In5Al2GaP3Sb5 (Pm, monoclinic) / DFT-PBEsol / volume 28.8 Å³/atom
B3NP2 (Imm2, orthorhombic) / PET-OMat-S (machine-learned potential) / volume 9.7 Å³/atom
NbWSe4 (C2/m, monoclinic) / r2SCAN+D3(BJ) / volume 21.2 Å³/atom
Zr2Pt2Si3Ge (Pm, monoclinic) / MACE-MPA-0 (machine-learned potential) / volume 16.6 Å³/atom
Ga3P3H2 (R3m) / PBE+D3(BJ) / volume 17.2 Å³/atom
Sr2RuFeO6 (Fm-3m, cubic) / MACE-MPA-0 (machine-learned potential) (remark: not the ground state) / volume 12.5 Å³/atom
diamond cubic Si / AM05 / volume 20.3 Å³/atom [measured: volume = 20.02 Å³/atom (300 K, diffraction)]
WMoN (Imma, orthorhombic) / DFT-PBEsol / volume 12.0 Å³/atom
corundum-type Ga2O3 / DFT-PBEsol / volume 9.7 Å³/atom [measured: Ga2O3 (C2/m): volume = 10.44 Å³/atom (273 K, diffraction)]
WHfS4 (Imma, orthorhombic) / PET-OMAD-S (machine-learned potential) / volume 18.9 Å³/atom
tetragonal AgI / PBE+D3(BJ) / volume 30.2 Å³/atom [measured: AgI (P6mm): volume = 34.45 Å³/atom (diffraction)]
Bi2ScSbSe2Te4 (Pm, monoclinic) / PBE+D3(BJ) / volume 30.2 Å³/atom